Calculated properties

ZrNbSe3Te (Pm), +3% biaxial strain in the (001) plane by HSE06 → density of states within about 0.4 eV of the Fermi level 0.468 states/eV per atom
tetragonal zirconium orthogermanate (ZrGeO4) (I4_1/amd, #141) by PBEsol (remark: without LO-TO splitting) → highest zone-center phonon frequency 882 cm-1; vs measured: ZrGeO4 (I41/a): highest zone-centre phonon = 802 cm⁻¹ (powder, Raman spectroscopy)
RaAgSH (P4/nmm) by TASK → mean electron effective mass 0.35 m_e
MnRu2PtNi4 (P4/mmm) by PBEsol+SOC → density of states within about 0.2 eV of the Fermi level 1.464 states/eV per atom, largest spin moment on one atom 2.574 μB, largest orbital moment on one atom, in size 0.043 μB
triclinic MnMg2N3 (P-1, #2), uniaxial [001] strain of -1% by PBEsol+DMFT → largest lasting moment of a d shell in the paramagnet 0.805 μB, largest instantaneous moment of a d shell 1.953 μB, mass enhancement of the quasiparticles 2.149
HfGeO4 (Cmmm), -3.6% biaxial strain in the (100) plane by PBEsol → onset of strong absorption (10 per μm) 4.932 eV, reflectance at 589 nm 14.16 %, refractive index at 589 nm 2.206, extinction coefficient at 589 nm 0.005, extinction coefficient at 193 nm 0.855
tetragonal Al6NiIrAg4 (P4mm, #99) by PBEsol → formation energy -0.3 eV/atom
triclinic C4H12I4N2 (P-1, #2) by PBEsol → volume 15 Å³/atom; vs measured: volume = 14.31 Å³/atom (85 K, diffraction)
orthorhombic Al5MoTi6 (Cmmm, #65) by r2SCAN+rVV10+SOC → volume 16 Å³/atom
tetragonal SnZrLaKO6 (I-4, #82), under biaxial strain of -2% in the (110) plane by PBEsol (remark: doubtful) → hole mass (harmonic mean over directions) 1.618 m_e
orthorhombic CdK2Ge (Cmcm, #63), pressure: 1 GPa by r2SCAN50 → computed band gap 2.1 eV
tetragonal BaSb4O6 (P4/mmm, #123) by revTPSS (remark: doubtful: it includes the strain energy of another functional's geometry) → formation energy -1.4 eV/atom